Computed values

formula, symmetry, method, result, measured
Ti2O(PO4)2·2H2O, P-1, r2SCAN, formation energy from the elements -2.3 eV atom⁻¹, -
Sn2Cu2Ca, C2/m, r2SCAN, compression modulus 69 GPa, -
andalusite (Al2SiO5), -, HSE06, calculated energy gap 6.8 eV, "band gap 9.2 eV (andalusite, 300 K, normal-incidence specular reflectance)"
h-MnYO3, P63cm, r2SCAN, V/N 12 A^3/atom, "volume 12.37 Å³/atom (180 K, diffraction)"
Mg6VO8, Fm-3m, r²SCAN+U, formation energy from the elements -2.9 eV atom⁻¹, -
tetragonal spinel Rh2CuO4, -, r2SCAN, G-modulus 48 GPa; modulus of elasticity 132 GPa, -
InVRu2, P4/mmm, r2SCAN, density 10.26 g/cc; ΔE vs. competing phases -1 meV/atom; cohesive energy E_c 5.18 eV atom⁻¹; density of states at the Fermi energy 0.46 per eV per atom, -
Li2O, Fm-3m, HSE06 under pressure (with r²SCAN+rVV10's cells and pressures), HSE06 volume deformation potential of the minimum direct band gap -8.27 eV, -